Within PET-MAD-S 1.6 (machine-learned potential), trigonal B2AsP [P3m1] (3/3 superlattice) is found to have a direction-averaged lattice contribution to the thermal conductivity at 300 K of 297.3 W/m·K, an in-plane (⊥ c) lattice thermal conductivity at 300 K of 394.9 W/m·K, a c-axis lattice thermal conductivity at 300 K of 102.2 W/m·K and a directionally averaged lattice thermal conductivity at 300 K without isotope scattering of 316.8 W/m·K.
Within r2SCAN, LiNbSeO6 [R3] is found to have a direction-averaged lattice contribution to the thermal conductivity at 300 K of 9.165 W/m·K, an in-plane (⊥ c) lattice thermal conductivity at 300 K of 8.723 W/m·K, a c-axis lattice thermal conductivity at 300 K of 10.05 W/m·K and a directionally averaged lattice thermal conductivity at 300 K without isotope scattering of 9.208 W/m·K.
Within r2SCAN, tetragonal AlB2As3 [I-4m2] (pressurized to 5 GPa) (remark: doubtful: two programs disagree under PBEsol) is found to have a direction-averaged lattice contribution to the thermal conductivity at 300 K of 106.9 W/m·K, a c-axis lattice thermal conductivity at 300 K of 72.46 W/m·K and a directionally averaged lattice thermal conductivity at 300 K without isotope scattering of 108.9 W/m·K.
tetragonal Hg2AgInSe4 [I-42m] was studied in r2SCAN (remark: doubtful), where its direction-averaged lattice contribution to the thermal conductivity at 300 K equals 0.545 W/m·K, its in-plane (⊥ c) lattice thermal conductivity at 300 K equals 0.577 W/m·K, its c-axis lattice thermal conductivity at 300 K equals 0.480 W/m·K and its directionally averaged lattice thermal conductivity at 300 K without isotope scattering equals 0.546 W/m·K.
CuAu-ordered GaAlN2 [P-4m2] was studied in PBEsol (remark: doubtful: two programs disagree under PBEsol), where its direction-averaged lattice contribution to the thermal conductivity at 300 K equals 132.8 W/m·K and its c-axis lattice thermal conductivity at 300 K equals 106.7 W/m·K.
MgZnS2 [P3m1] (at 2 GPa) was studied in r2SCAN, where its direction-averaged lattice contribution to the thermal conductivity at 300 K equals 17.60 W/m·K, its in-plane (⊥ c) lattice thermal conductivity at 300 K equals 19.13 W/m·K, its c-axis lattice thermal conductivity at 300 K equals 14.55 W/m·K and its directionally averaged lattice thermal conductivity at 300 K without isotope scattering equals 18.42 W/m·K.
tetragonal InAl2P2Sb [I-4m2] (pressurized to 4 GPa) was studied in PET-OMat-S (machine-learned potential), where its direction-averaged lattice contribution to the thermal conductivity at 300 K equals 21.63 W/m·K, its in-plane (⊥ c) lattice thermal conductivity at 300 K equals 24.85 W/m·K and its directionally averaged lattice thermal conductivity at 300 K without isotope scattering equals 21.81 W/m·K.
trigonal AlB7N8 [P3m1] (under biaxial strain of +1% in the (0001) plane) was studied in PET-OMat-S (machine-learned potential), where its direction-averaged lattice contribution to the thermal conductivity at 300 K equals 197.3 W/m·K, its in-plane (⊥ c) lattice thermal conductivity at 300 K equals 254.0 W/m·K, its c-axis lattice thermal conductivity at 300 K equals 83.92 W/m·K and its directionally averaged lattice thermal conductivity at 300 K without isotope scattering equals 255.6 W/m·K.
Within PET-OMAD-S (machine-learned potential), 4H-SiC [P63mc] (-0.5% biaxial strain in the (11-20) plane) is found to have a direction-averaged lattice contribution to the thermal conductivity at 300 K of 434.0 W/m·K, an in-plane (⊥ c) lattice thermal conductivity at 300 K of 472.5 W/m·K, a c-axis lattice thermal conductivity at 300 K of 356.8 W/m·K and a directionally averaged lattice thermal conductivity at 300 K without isotope scattering of 488.6 W/m·K. In experiments on SiC (4H, P63mc), the thermal conductivity is 4.8 W/(cm K) (single crystal, 5e+15 carriers per cm³, in the basal plane, 298 K, n-type, steady-state temperature difference). In experiments on unstrained SiC (4H, P63mc), the thermal conductivity is 4.9 W/(cm K) (300 K) and the thermal conductivity is 345 W/(m K) (single crystal, along c, 300 K, semi-insulating).
SnGeSi4 [I-4m2] (+2.4% shear strain between [110] and [001]) was studied in r2SCAN (remark: doubtful: the differences between the cells may be largely numerical noise or rounding), where its direction-averaged lattice contribution to the thermal conductivity at 300 K equals 40.40 W/m·K, its in-plane (⊥ c) lattice thermal conductivity at 300 K equals 46.95 W/m·K, its c-axis lattice thermal conductivity at 300 K equals 27.30 W/m·K and its directionally averaged lattice thermal conductivity at 300 K without isotope scattering equals 46.27 W/m·K.
Within PET-OMAD-S+D3(BJ) (machine-learned potential), rhombohedral Al2CO (aluminum monoxycarbide) [R-3m] (pressurized to 12 GPa) is found to have a direction-averaged lattice contribution to the thermal conductivity at 300 K of 32.67 W/m·K, an in-plane (⊥ c) lattice thermal conductivity at 300 K of 35.86 W/m·K, a c-axis lattice thermal conductivity at 300 K of 26.30 W/m·K and a directionally averaged lattice thermal conductivity at 300 K without isotope scattering of 32.72 W/m·K.
Within r2SCAN, wurtzite zinc oxide [P6_3mc] (+1.5% [0001]/[11-20] shear strain) is found to have a direction-averaged lattice contribution to the thermal conductivity at 300 K of 47.45 W/m·K, an in-plane (⊥ c) lattice thermal conductivity at 300 K of 45.28 W/m·K, a c-axis lattice thermal conductivity at 300 K of 51.80 W/m·K and a directionally averaged lattice thermal conductivity at 300 K without isotope scattering of 52.74 W/m·K. As measured, unstrained ZnO (P63mc) has a thermal conductivity of 0.6 W/(cm K) and a thermal conductivity of 54 W/(m K) (single crystal, along c, 300 K). As measured, unstrained ZnO (wurtzite, P63mc) has a thermal conductivity of 60 W/(m K) (in the basal plane).
Within r2SCAN, tetragonal MgAs2 [I4_122] is found to have a direction-averaged lattice contribution to the thermal conductivity at 300 K of 7.155 W/m·K, an in-plane (⊥ c) lattice thermal conductivity at 300 K of 6.144 W/m·K, a c-axis lattice thermal conductivity at 300 K of 9.176 W/m·K and a directionally averaged lattice thermal conductivity at 300 K without isotope scattering of 7.220 W/m·K.
rhombohedral lanthanum aluminate [R-3c] (under biaxial strain of +1.6% in the (10-10) plane) was studied in PET-MAD-S 1.6 (machine-learned potential), where its direction-averaged lattice contribution to the thermal conductivity at 300 K equals 8.290 W/m·K, its in-plane (⊥ c) lattice thermal conductivity at 300 K equals 7.785 W/m·K, its c-axis lattice thermal conductivity at 300 K equals 9.299 W/m·K and its directionally averaged lattice thermal conductivity at 300 K without isotope scattering equals 8.296 W/m·K. When unstrained LaAlO3 (R-3c) is measured, the thermal conductivity is 11.5 W/(m K) (295 K, dc heated bar) and the thermal conductivity is 0.32 W/(cm K) (single crystal, substrate at superconducting YBCO bolometer operating temperature).
Within r2SCAN, stannite CZTSe (remark: doubtful) is found to have a direction-averaged lattice contribution to the thermal conductivity at 300 K of 6.921 W/m·K, an in-plane (⊥ c) lattice thermal conductivity at 300 K of 7.114 W/m·K, a c-axis lattice thermal conductivity at 300 K of 6.537 W/m·K and a directionally averaged lattice thermal conductivity at 300 K without isotope scattering of 6.998 W/m·K. In the lab, it shows a thermal conductivity of 3.2 W/(m K) (stannite, 298 K).
Within PET-OMAD-S (machine-learned potential), wolframite-type MgWO4 [P2/c] is found to have a direction-averaged lattice contribution to the thermal conductivity at 300 K of 6.937 W/m·K and a directionally averaged lattice thermal conductivity at 300 K without isotope scattering of 7.000 W/m·K.
chalcopyrite CuBS2 (uniaxial strain ε = +4.5% along [001]) was studied in PET-MAD-S 1.6+D3(BJ) (machine-learned potential), where its direction-averaged lattice contribution to the thermal conductivity at 300 K equals 11.70 W/m·K, its in-plane (⊥ c) lattice thermal conductivity at 300 K equals 10.90 W/m·K, its c-axis lattice thermal conductivity at 300 K equals 13.29 W/m·K and its directionally averaged lattice thermal conductivity at 300 K without isotope scattering equals 11.86 W/m·K.
CdO [F-43m] was studied in PBEsol, where its direction-averaged lattice contribution to the thermal conductivity at 300 K equals 15.59 W/m·K and its directionally averaged lattice thermal conductivity at 300 K without isotope scattering equals 16.18 W/m·K.
Within PET-OMat-S (machine-learned potential), tetragonal Bi2O2Se (bismuth oxyselenide) [I4/mmm] (uniaxial strain ε = -0.5% along [100]) is found to have a direction-averaged lattice contribution to the thermal conductivity at 300 K of 1.778 W/m·K, an in-plane (⊥ c) lattice thermal conductivity at 300 K of 2.179 W/m·K, a c-axis lattice thermal conductivity at 300 K of 0.977 W/m·K and a directionally averaged lattice thermal conductivity at 300 K without isotope scattering of 1.784 W/m·K. In experiments on unstrained Bi2O2Se (I4/mmm), the thermal conductivity is 1 W/(m K) (polycrystal, 295 K, measured total). In experiments on unstrained Bi2O2Se (I4/mmm), the thermal conductivity is 1.74 W/(m K) (single crystal, in the basal plane, 300 K, frequency-domain thermoreflectance) and the thermal conductivity is 0.92 W/(m K) (single crystal, along c, 300 K, frequency-domain thermoreflectance).
cubic ordered ZnSe0.75S0.25 [P-43m] was studied in PET-MAD-S 1.6 (machine-learned potential), where its direction-averaged lattice contribution to the thermal conductivity at 300 K equals 18.61 W/m·K and its directionally averaged lattice thermal conductivity at 300 K without isotope scattering equals 19.50 W/m·K.
Within r2SCAN, rhombohedral CdZn3Sn2O8 [R-3m] (remark: doubtful: two programs disagree under PBEsol) is found to have a direction-averaged lattice contribution to the thermal conductivity at 300 K of 6.065 W/m·K, an in-plane (⊥ c) lattice thermal conductivity at 300 K of 6.175 W/m·K, a c-axis lattice thermal conductivity at 300 K of 5.847 W/m·K and a directionally averaged lattice thermal conductivity at 300 K without isotope scattering of 6.125 W/m·K.
Within PBEsol, zinc-blende gallium phosphide [F-43m] is found to have a direction-averaged lattice contribution to the thermal conductivity at 300 K of 103.2 W/m·K and a directionally averaged lattice thermal conductivity at 300 K without isotope scattering of 115.5 W/m·K. In the lab, GaP (F-43m) shows a thermal conductivity of 77 W/(m K) (zincblende, 298 K).
tetragonal ScInAl2N4 [P-4m2] (under biaxial strain of +1.2% in the (100) plane) was studied in PET-MAD-S 1.6 (machine-learned potential), where its direction-averaged lattice contribution to the thermal conductivity at 300 K equals 67.16 W/m·K, its in-plane (⊥ c) lattice thermal conductivity at 300 K equals 85.24 W/m·K, its c-axis lattice thermal conductivity at 300 K equals 31.00 W/m·K and its directionally averaged lattice thermal conductivity at 300 K without isotope scattering equals 67.43 W/m·K.
Within PET-MAD-S 1.6 (machine-learned potential), tetragonal ordered Mg0.5Zn0.5Te [P-4m2] is found to have a direction-averaged lattice contribution to the thermal conductivity at 300 K of 14.79 W/m·K, an in-plane (⊥ c) lattice thermal conductivity at 300 K of 15.68 W/m·K, a c-axis lattice thermal conductivity at 300 K of 13.02 W/m·K and a directionally averaged lattice thermal conductivity at 300 K without isotope scattering of 15.46 W/m·K.
Within PET-OMat-S (machine-learned potential), rhombohedral ordered Ga0.25Al0.75N [R-3m] (uniaxial strain ε = +0.75% along [1-100]) is found to have a direction-averaged lattice contribution to the thermal conductivity at 300 K of 14.43 W/m·K, an in-plane (⊥ c) lattice thermal conductivity at 300 K of 17.29 W/m·K, a c-axis lattice thermal conductivity at 300 K of 8.688 W/m·K and a directionally averaged lattice thermal conductivity at 300 K without isotope scattering of 14.48 W/m·K.
Within r2SCAN, LiK2AgO2 [I4/mmm] is found to have a direction-averaged lattice contribution to the thermal conductivity at 300 K of 5.559 W/m·K, an in-plane (⊥ c) lattice thermal conductivity at 300 K of 2.640 W/m·K, a c-axis lattice thermal conductivity at 300 K of 11.40 W/m·K and a directionally averaged lattice thermal conductivity at 300 K without isotope scattering of 5.617 W/m·K.
Within PET-MAD-S 1.6 (machine-learned potential), tetragonal ordered In0.25Ga0.75N [P-4m2] is found to have a direction-averaged lattice contribution to the thermal conductivity at 300 K of 87.94 W/m·K, an in-plane (⊥ c) lattice thermal conductivity at 300 K of 101.0 W/m·K, a c-axis lattice thermal conductivity at 300 K of 61.74 W/m·K and a directionally averaged lattice thermal conductivity at 300 K without isotope scattering of 100.8 W/m·K. Experiment gives In0.25Ga0.75N (alloy, P63mc) a thermal conductivity of 2.8 W/(m K) (film, 608 nm, 295 K, time-domain thermoreflectance).
Within PET-OMat-S (machine-learned potential), rhombohedral ordered AlP0.75As0.25 [R3m] (under biaxial strain of -1.5% in the (0001) plane) is found to have a direction-averaged lattice contribution to the thermal conductivity at 300 K of 45.59 W/m·K, an in-plane (⊥ c) lattice thermal conductivity at 300 K of 54.89 W/m·K and a directionally averaged lattice thermal conductivity at 300 K without isotope scattering of 45.59 W/m·K.
Within PET-OMat-S+D3(BJ) (machine-learned potential), rhombohedral tungsten disulfide (uniaxial strain ε = -0.5% along [11-20]) is found to have a direction-averaged lattice contribution to the thermal conductivity at 300 K of 126.8 W/m·K, an in-plane (⊥ c) lattice thermal conductivity at 300 K of 188.9 W/m·K, a c-axis lattice thermal conductivity at 300 K of 2.643 W/m·K and a directionally averaged lattice thermal conductivity at 300 K without isotope scattering of 170.4 W/m·K. In the lab, unstrained WS2 (P63/mmc) shows a thermal conductivity of 53 W/(m K) (bilayer), a thermal conductivity of 124 W/(m K) (in the basal plane, 295 K) and a thermal conductivity of 2.9 W/(m K) (along c, 295 K, frequency-domain thermoreflectance).
Within PET-MAD-S 1.6 (machine-learned potential), trigonal In2GaN3 [P-3m1] (pressurized to 15 GPa) is found to have a direction-averaged lattice contribution to the thermal conductivity at 300 K of 12.01 W/m·K, an in-plane (⊥ c) lattice thermal conductivity at 300 K of 11.06 W/m·K, a c-axis lattice thermal conductivity at 300 K of 13.92 W/m·K and a directionally averaged lattice thermal conductivity at 300 K without isotope scattering of 12.05 W/m·K.
rhombohedral ordered PbGe0.5Si3.5 [R3m] was studied in r2SCAN (remark: doubtful: two programs disagree under PBEsol; metallic, and in good metals electrons carry most of the heat; the lattice part leaves out scattering by electrons, so may be too high), where its direction-averaged lattice contribution to the thermal conductivity at 300 K equals 27.40 W/m·K, its in-plane (⊥ c) lattice thermal conductivity at 300 K equals 35.43 W/m·K and its directionally averaged lattice thermal conductivity at 300 K without isotope scattering equals 29.70 W/m·K.
Within PET-OMat-S (machine-learned potential), trigonal Mg2ZnO3 [P3m1] (pressurized to 12 GPa) is found to have a direction-averaged lattice contribution to the thermal conductivity at 300 K of 30.52 W/m·K, an in-plane (⊥ c) lattice thermal conductivity at 300 K of 26.04 W/m·K, a c-axis lattice thermal conductivity at 300 K of 39.49 W/m·K and a directionally averaged lattice thermal conductivity at 300 K without isotope scattering of 31.99 W/m·K.